DFT results

DFT (r2SCAN) predicts that a neutral Ca vacancy (6-fold site) in Ca3BN3 (P4/mmm) (28-atom cell) (remark: doubtful) has a theoretical max. energy gap near EF of 0.417 eV.

TPSS gives Br at the Cl position in a sheet of CdCl2 (on 1 of 24 sublattice sites) a theoretical max. energy gap near EF of 4.176 eV and a theoretical highest occupied to lowest unoccupied eigenvalue gap of 4.176 eV.

DFT (r2SCAN) predicts that BiSbSeTe2 (P1) has a theoretical max. energy gap near EF of 0.221 eV and a theoretical highest occupied to lowest unoccupied eigenvalue gap of 0.221 eV.

HSE03 gives a neutral Al-on-P antisite defect (site 5 of 6) in GaAl5P6 (P3m1) (36 atoms/cell) (remark: doubtful: the moment doesn't fit the electron count, so bands are partly filled on this k-mesh) a theoretical max. energy gap near EF of 0.517 eV, a theoretical highest occupied to lowest unoccupied eigenvalue gap of 0.000 eV, a total spin magnetic moment of the cell of 1 μ_B and a largest on-site spin moment of 0.088 μ_B.

Measurements on undoped CsBr (Pm-3m) find a band gap of 7.3 eV. DFT-PBE gives Te at the Br position in CsBr (I4/mmm) (1-in-16 doping, with -1.5% equibiaxial strain parallel to (001)) a theoretical max. energy gap near EF of 3.039 eV and a theoretical highest occupied to lowest unoccupied eigenvalue gap of 0.000 eV.

HSE06@PBE gives Na at the K position in K2LiAgS2 (P-4m2) (on 1 of 8 sublattice sites) a theoretical max. energy gap near EF of 2.317 eV and a theoretical highest occupied to lowest unoccupied eigenvalue gap of 2.317 eV.

DFT (r2SCAN) predicts that Cu substituting for Mg in cubic perovskite KMgF3 (Pm-3m) (1 in 7) has a theoretical max. energy gap near EF of 4.921 eV and a theoretical highest occupied to lowest unoccupied eigenvalue gap of 0.000 eV.

As measured, undoped ZnS (6H, P63mc) has a band gap of 3.84 eV. DFT-PBEsol predicts that Mg at the Zn position (site 2 of 3) in 6H-ZnS (P6_3mc) (on 1 of 18 sublattice sites) has a theoretical max. energy gap near EF of 2.148 eV and a theoretical highest occupied to lowest unoccupied eigenvalue gap of 2.148 eV.

HSE06@PBE gives As2Sb2SeTe5 (Cm) a theoretical max. energy gap near EF of 0.583 eV and a theoretical highest occupied to lowest unoccupied eigenvalue gap of 0.583 eV.

DFT-PBE predicts that a neutral As-on-P antisite defect (site 3 of 3) in Al6P5As (P-4m2) (48 atoms/cell) has a theoretical max. energy gap near EF of 1.432 eV and a theoretical highest occupied to lowest unoccupied eigenvalue gap of 1.432 eV.

Experiment gives In0.5Ga0.5N (alloy, wurtzite, P63mc) a band gap of 1.75 eV (film, 295 K, optical absorption). HSE06@PBE gives ordered In0.5Ga0.5N (P-4m2) a theoretical max. energy gap near EF of 1.355 eV and a theoretical highest occupied to lowest unoccupied eigenvalue gap of 1.355 eV.

Measurements on unstrained NaI (Fm-3m) find a band gap of 5.9 eV (300 K, Tl-activated scintillator). DFT-PBE gives NaI (I4/mmm) ((001) biaxial strain, ε∥ = -1.2%) a theoretical max. energy gap near EF of 3.799 eV and a theoretical highest occupied to lowest unoccupied eigenvalue gap of 3.799 eV.

When Hf0.5Ti0.5O2 (orthorhombic, Pbcn) is measured, the optical gap is 3.42 eV (film, annealed, indirect allowed transition, XPS Hf:Ti 0.38:0.62, optical absorption). HSEsol predicts that ordered Hf0.5Ti0.5O2 (Pmc2_1) has a theoretical max. energy gap near EF of 4.290 eV and a theoretical highest occupied to lowest unoccupied eigenvalue gap of 4.290 eV.

DFT-PBE predicts that ordered CaHf0.5Zr0.5S3 (R3) has a theoretical max. energy gap near EF of 1.606 eV and a theoretical highest occupied to lowest unoccupied eigenvalue gap of 1.606 eV.

Experiment gives Zn3P2 (P42/nmc) a band gap of 1.5 eV (300 K, direct). PBEsol+D3 gives Zn3P2 (Ia-3) a theoretical max. energy gap near EF of 0.366 eV and a theoretical highest occupied to lowest unoccupied eigenvalue gap of 0.366 eV.

In experiments on MgTiO3 (R-3), the band gap is 3.7 eV (geikielite). DFT-PBE gives ilmenite MgTiO3 a theoretical max. energy gap near EF of 3.624 eV and a theoretical highest occupied to lowest unoccupied eigenvalue gap of 3.624 eV.